When tetragonal TiNa2Si4O11 [I4/m] is calculated with HSE06, the calculated bandgap energy is 4.47 eV.
We ran HSE06 on monoclinic Ti6LaO12 [Cm] and found that its calculated bandgap energy is 1.15 eV.
When trigonal Rb3As5O9 [P31m] is calculated with HSE06, the calculated bandgap energy is 4.35 eV.
We ran HSE06 on monoclinic C20H10F6 [C2/c] and found that its calculated bandgap energy is 2.92 eV.
When rhombohedral Pb2TeS [R-3m] is calculated with HSE06, the calculated bandgap energy is 0.96 eV.
When NbS3-I [P-1] is calculated with HSE06, the calculated bandgap energy is 1.09 eV. As measured, it has a band gap of 1.0 eV (photoconduction edge).
We ran r²SCAN on cubic Mg23La6Si [Fm-3m] and found that its calculated bandgap energy is 0.00 eV.
We ran HSE06 on NaIn2PuBr6 [R3] and found that its calculated bandgap energy is 3.00 eV.
When C4H4IN3 [Cmce] is calculated with HSE06, the calculated bandgap energy is 3.56 eV.
When tetragonal Mo2AcCaO8 [I-4] is calculated with HSE06, the calculated bandgap energy is 1.26 eV.
We ran r²SCAN on rhombohedral SnRh2La [R-3m] and found that its calculated bandgap energy is 0.00 eV.
We ran HSE06 on 21R hexagonal perovskite Mn5Ca2Ba7O20 and found that its calculated bandgap energy is 2.60 eV.